r²SCAN run on rhombohedral AlGa₂In₂As₅ (R3m) (remark: without LO-TO splitting) finished: highest phonon wavenumber at q = 0 (without LO–TO splitting) = 365 cm^-1
HSE06 run on HfZr2Ru3 (P4/mmm) (remark: without LO-TO splitting) finished: highest phonon wavenumber at q = 0 (without LO–TO splitting) = 282 cm^-1
GGA-PBEsol run on monoclinic NbTaBaO₆ (Cm), ε_[001] = +0.75%, uniaxial (remark: without LO-TO splitting) finished: highest phonon wavenumber at q = 0 (without LO–TO splitting) = 833 cm^-1
HSE06 run on rhombohedral BiInRb₂I₆ (R3), under an applied pressure of 4 GPa (remark: without LO-TO splitting) finished: highest phonon wavenumber at q = 0 (without LO–TO splitting) = 138 cm^-1
r²SCAN run on InMoO4F (C2/m), -1.5% uniaxial strain along [001] (remark: without LO-TO splitting) finished: highest phonon wavenumber at q = 0 (without LO–TO splitting) = 994 cm^-1
r²SCAN run on monoclinic hafnium dioxide (C2/m) (remark: doubtful: two programs disagree under PBEsol; without LO-TO splitting) finished: highest phonon wavenumber at q = 0 (without LO–TO splitting) = 861 cm^-1 [expt.: HfO2 (P21/c): highest zone-centre phonon = 773 cm⁻¹ (Raman scattering)]
SevenNet-l3i5 (machine-learned potential) run on Heusler GaMnRu₂ (remark: not the ground state; without LO-TO splitting) finished: highest phonon wavenumber at q = 0 (without LO–TO splitting) = 219 cm^-1
HSE06 run on monoclinic ZnSeF (C2), (001)-plane biaxial strain: +2.4% (remark: without LO-TO splitting) finished: highest phonon wavenumber at q = 0 (without LO–TO splitting) = 498 cm^-1